HSE06, corrected for spin-orbit coupling gives Cr3Ir (Pm-3n) a formation energy of 0.1 eV per atom.

r²SCANh gives ZrIr (Pm-3m) a formation energy of -0.9 eV per atom.

revPBE+D3 predicts that mullite-type Bi2Ga4O9 has a formation energy of -1.6 eV per atom.

HSE06+D3 gives silver pyrovanadate (Ag4V2O7) (Pbca) a formation energy of -1.3 eV per atom.

PBE0 gives A15 Nb3Pb a formation energy of 0.0 eV per atom. Experimentally, it has a formation enthalpy of -41.6 kJ/mol (high-temperature direct synthesis calorimetry).

optB88-vdW gives α-cobalt(II) iodide a formation energy of 0.0 eV per atom. As measured, it has a formation enthalpy of -0.304 eV/atom (CdI2 type, 298 K).

vdW-DF2 predicts that Pb4V2O4(Se2O5)(SeO3)4 (Fdd2) has a formation energy of -1.4 eV per atom.

vdW-DF-cx gives Cs5P5Se12 (P-4) a formation energy of -0.6 eV per atom.

PBE+D3 gives YAg (Pm-3m) a formation energy of -0.3 eV per atom. In experiments on it, the formation enthalpy is -53.6 kJ/mol.

optB88-vdW gives lead germanate (Pb5Ge3O11) (P3) a formation energy of -1.6 eV per atom.

rVV10 gives monoclinic GeP (C2/m) a formation energy of 0.0 eV per atom. Experiment gives it a formation enthalpy of -21 kJ/mol (298.15 K).

HSE06+D3 predicts that hexagonal PtPb has a formation energy of -0.3 eV per atom. Experimentally, it has a formation enthalpy of -69.39 kJ/mol, or -0.3596 eV/atom (high-temperature direct synthesis calorimetry).

rev-vdW-DF2 gives A15 niobium-tin (Pm-3n) a formation energy of -0.2 eV per atom. In the lab, NbSn0.3333 (alloy, Pm-3n) shows a formation enthalpy of -21.59 kJ/mol (298 K, Knudsen effusion mass spectrometry at high temperature).

PBEsol predicts that half-Heusler lithium zinc phosphide has a formation energy of -0.6 eV per atom.

r²SCAN+D3 predicts that delta-yttrium dihydride has a formation energy of -0.8 eV per atom. In experiments on it, the formation enthalpy is -225 kJ/mol, or -0.777 eV/atom.

r²SCAN+rVV10, corrected for spin-orbit coupling predicts that cerium tritelluride (CeTe3) (Cmcm) has a formation energy of -1.2 eV per atom.